Calculations on PbZn₂S₂Se (space group P3m1, trigonal) with PET-MAD-S 1.6 (machine-learned potential) yield a volume per atom of 25.0 Å3/atom.
With SevenNet-l3i5 (machine-learned potential), we obtain for L12 TiPt3 (space group Pm-3m) a volume per atom of 15.4 Å3/atom. As measured, TiPt3 (Pm-3m) has a volume of 14.80 Å³/atom (diffraction).
Calculations on NaBiSSe (space group I4₁md, tetragonal) (-1.5% (110) biaxial strain) with DFT-PBE yield a volume per atom of 25.0 Å3/atom.
With SevenNet-0 (machine-learned potential), we obtain for TiTaC₂ (space group R-3m, rhombohedral) a volume per atom of 10.7 Å3/atom.
Calculations on BiMn2SbO6 (space group R3) (spins alternating (0001) planes) with PBEsol+U yield a volume per atom of 12.4 Å3/atom.
With DFT-PBE, we obtain for InGa2AlO6 (space group Cm) (+1% biaxial strain in the (100) plane) a volume per atom of 11.7 Å3/atom.
With DFT-PBEsol, we obtain for K₄AsF (space group R-3m, rhombohedral) a volume per atom of 29.8 Å3/atom.
With DFT-PBEsol, we obtain for CuAu-I ordered InGaAs₂ (space group P-4m2, tetragonal) (pressure: 4.5 GPa) a volume per atom of 23.8 Å3/atom.